Simulation summary

- VB (space group Pnma): r2SCAN cell volume per atom 9.0 A^3/atom; vs lab value: VB (Cmcm): volume 9.16 Å³/atom (295 K, diffraction)
- Ag2SnSe3 (space group Cmc2_1, orthorhombic): r2SCAN ρ 5.66 g cm⁻³, energy above the convex hull of competing phases 7 meV/atom, cohesive energy 3.05 eV/atom; vs lab value: Ag2SnSe3 (cubic): density 7.02 g/cm³ (synthesized at 6.5 GPa and 1000 C)
- SrSCl (space group Immm): r2SCAN+rVV10 cell volume per atom 27.1 A^3/atom
- InPaO4 (space group I4_1/amd, tetragonal): the study of doping limits (r2SCAN, against HSE06's band edges) p-type dopability limit above the valence band edge 2.46 eV
- Fe6GeSi (space group P4/mmm, tetragonal): r2SCAN maximum local moment m_max 2.74 μ_B, magnetization 1.78 T, magnitude of the spin polarization at the Fermi level 49 %, E(lowest non-FM order) − E(FM) 98 meV per magnetic atom
- Ba4CaZr5O15 (space group P4/mmm, tetragonal): r2SCAN bulk modulus B 164 GPa
- NH4PbBr3 (space group Pnma, orthorhombic): HSE06 theoretical E_g 3.53 eV
- PdGa7Rh8F48 (space group R-3, rhombohedral): r2SCAN ρ 5.18 g cm⁻³, energy above the convex hull of competing phases 25 meV/atom, cohesive energy 3.96 eV/atom
- Sr3Ge2Se7 (space group P2_1/c, monoclinic): r2SCAN+rVV10 theoretical E_g 1.95 eV
- Mg4ZnSe5 (space group R3m, rhombohedral): the study of doping limits (r2SCAN, against HSE06's band edges) n-type doping limit (E_CBM − E_F) -0.214 eV
- Pt2Mo-type MoNi2 (space group Immm): PBEsol ρ 9.94 g cm⁻³, energy above the convex hull of competing phases 2 meV/atom, total DOS at the Fermi energy 0.72 per eV per atom
- LuIn7Ga24O48 (space group Cm, monoclinic): B3LYP net magnetic moment μ 0.00 μB per atom
- Tl2GeTe5 (space group P4/mbm, tetragonal): r2SCAN+rVV10 bulk modulus B 26 GPa
- BaTa2O6 (space group P-31m): HSE06 theoretical minimum direct band gap 6.13 eV, theoretical SOC-corrected band gap 5.92 eV; vs lab value: BaTa2O6 (orthorhombic): band gap 4.1 eV; BaTa2O6 (tetragonal, P4/mbm): band gap 3.8 eV
- CoGa15Bi8P8 (space group C2): HSE06 theoretical E_g 0.00 eV
- Mg2TeO5 (space group Cmcm, orthorhombic), (110) face: r2SCAN VBM depth below vacuum 7.09 eV
- Y2O2Te (space group I4/mmm): DD-RSH-CAM with spin-orbit coupling theoretical E_g^dir − E_g (DD-RSH-CAM) 1.14 eV
- Cu3Co3Te2O12 (space group R-3), (02-21) surface, on: cation: r2SCAN+U (remark: with the H2O and NH3 split) relative energy of adsorption ΔE_ad(H2O) − ΔE_ad(NH3) at a surface metal or metalloid ion 0.51 eV
- TlScZrSe5 (space group Cmcm, orthorhombic): G0W0 with spin-orbit coupling theoretical E_g 1.44 eV
- Co12Pt17 (space group I-43m, cubic), (211) face: r2SCAN specific surface energy 2.06 J/m2
- CaFeO2 (space group P-42_1m, tetragonal): HSE06, on the structure from r2SCAN electronic contribution to the dielectric constant 4.72
- Hf4BN2 (space group R-3m, rhombohedral), (10-17) face: RPBE DFT-RPBE adsorption energy E_ads of C 0.76 eV, DFT-RPBE adsorption energy E_ads of O -3.26 eV, RPBE adsorption energy difference E_ads(C) − E_ads(O) 4.02 eV
- Cu2HgGeTe2S2 (space group C2): r2SCAN+rVV10 cell volume per atom 23.6 A^3/atom
- Ca16Cr15O42(SO6) (space group P-1, triclinic): r2SCAN+U enthalpy of formation -2.60 eV/atom